Simulation summary

We ran LDA on Ir2CuZn [P4mm] and found that its electronic DOS in a window of about ±0.4 eV centered on the Fermi energy is 0.735 states/eV per atom.
When cubic calcium metagermanate perovskite is calculated with optB88-vdW (remark: doubtful: the result may have an error that comes from the set-up or the analysis; without LO-TO splitting), the highest optical phonon frequency at Γ is 662 1/cm.
When CrB-type ZrAl is calculated with PBEsol, the lowest zone-center optical phonon frequency (negative if imaginary) is 126.9 1/cm.
We ran AM05 on NiAs-type magnesium telluride [P6$_{3}$/mmc] (-3% (11$\bar{2}$0) biaxial strain) and found that its mean atomic volume is 25.0 Å³ per atom. When unstrained MgTe (P63mc) is measured, the volume is 33.00 Å³/atom (diffraction).